Simulation summary

We ran SevenNet-0 (machine-learned potential) on LiRuN (P6₃mc) (+1.6% isotropic strain within the (0001) plane) and found that its volume is 13 Å³/atom.

When La₂NiTiO₆ (Fm-3m) is calculated with DFT (LDA), the volume is 11 Å³/atom.

We ran PET-OMat-S (machine-learned potential) on Fe (I4/mmm) (remark: doubtful) and found that its volume is 10 Å³/atom. In the lab, Fe (Im-3m) shows a volume of 11.77 Å³/atom (300 K, diffraction).

We ran SevenNet-l3i5 (machine-learned potential) on In3AsSb2 (Cm) (Cm order) and found that its volume is 34 Å³/atom.

We ran DFT-PBEsol on ScNbO₄ (P-4m2) (under 4 GPa) and found that its volume is 10 Å³/atom.

When Ge₂SeTe (P2₁/m) is calculated with r2SCAN+rVV10, the volume is 26 Å³/atom.

When Sn3PbSe2Te2 (I4/mmm) (-1.5% biaxial strain in the (001) plane) is calculated with MACE-MPA-0 (machine-learned potential), the volume is 30 Å³/atom.

When LaLuAl₂O₆ (Imm2) is calculated with WC, the volume is 10 Å³/atom.

When TiSi₂O₆ (C2) (+1.5% isotropic strain within the (001) plane) is calculated with DFT (LDA), the volume is 14 Å³/atom.

We ran PET-MAD-S 1.6 (machine-learned potential) on alpha-GeTe (R3m) and found that its volume is 28 Å³/atom. Experiment gives GeTe (Fm-3m) a volume of 26.81 Å³/atom (diffraction).

We ran MACE-MPA-0 (machine-learned potential) on CuAgCl₂ (P-4m2) (under 4 GPa) (remark: doubtful: it relaxed to a cell whose proportions differ from the given one's by over 8%) and found that its volume is 22 Å³/atom.

We ran MACE-MPA-0 (machine-learned potential) on CdFe₄P₄S (I4/mmm) and found that its volume is 18 Å³/atom.

When Pb₂FeH₆ (Fm-3m) is calculated with revPBE, the volume is 12 Å³/atom.

We ran SevenNet-0 (machine-learned potential) on HfWTi₂O₈ (Cmm2) and found that its volume is 12 Å³/atom.

We ran SevenNet-0 (machine-learned potential) on LaYO3 (R-3c) (at 3 GPa) and found that its volume is 15 Å³/atom.

We ran r2SCAN+rVV10 on ReSSe (R3m) and found that its volume is 19 Å³/atom.

We ran PBE+D3(BJ) on ZnSnO₂ (P4/nmm) and found that its volume is 15 Å³/atom.

When cubic YSn₃ is calculated with PET-OMat-S (machine-learned potential), the volume is 26 Å³/atom.

When Li₂CoGeO₄ (P2/m) is calculated with PET-OMat-S (machine-learned potential), the volume is 9 Å³/atom.

We ran MACE-MPA-0 (machine-learned potential) on WMo3N4 (P-6m2) (-1.5% uniaxial strain along [0001]) and found that its volume is 10 Å³/atom.

We ran DFT-PBEsol on In2Ga5N2Sb5 (Cm) and found that its volume is 22 Å³/atom.

When Mo₃WSe₈ (Pmm2) (+0.75% isotropic strain within the (010) plane) is calculated with GFN1-xTB (tight binding), the volume is 20 Å³/atom.

We ran DFT-PBE on CaNiGa₉ (P6₃/mmc) and found that its volume is 18 Å³/atom.

We ran DFT-PBEsol on InGa₃Al₂N₆ (Cm) (-1% uniaxial strain parallel to [010]) and found that its volume is 12 Å³/atom.